Simulation summary

We ran RPBE on the (010) surface of Sc3In2N5 [Immm] (6.9 Å film) and found that its CBM depth below vacuum is 2.90 eV.
Experimentally, BAs (cubic, F-43m) has a band gap of 2.1 eV (single crystal, (110) face, approximate, interior of cleaved surface, p-type, possible tip-induced band bending, scanning tunnelling spectroscopy). When the (110) facet of cubic BAs (15.3 Å slab) is calculated with LDA, the calculated E$_{gap}$ is 0.36 eV.
We ran r2SCAN on the (110) facet of RuNiCu [I4mm] (5.5 Å slab) and found that its vacuum work function is 4.73 eV.
When vacancy-ordered double perovskite Cs$_2$TeI$_6$ is calculated with PBE, the atomic volume is 49.5 Å^3/atom.
When As substituting for Sn in Nb2CSn MAX phase [P63/mmc] (1 in 8) is calculated with PBEsol, the a-axis length is 3.235 angstrom, the c-axis lattice parameter is 13.55 angstrom, the mean dopant-site bond length (CN = 12) is 3.043 angstrom and the relative change in volume per atom is -1.207 %.
When VW$_2$NbS$_8$ [Pmm2] is calculated with HSE06, the largest single-site spin moment (m$_{max}$) is 1.219 Bohr magnetons.
As measured, BaS (Fm-3m) has a volume of 32.58 Å³/atom (diffraction). We ran MACE-MPA-0 (machine-learned potential) on BaS [P63/mmc] and found that its atomic volume is 34.2 Å^3/atom.
We ran PBEsol on RuRhAgAl [F-43m] and found that its electronic density of states near the Fermi level (within about 0.4 eV) is 1.095 states/eV per atom.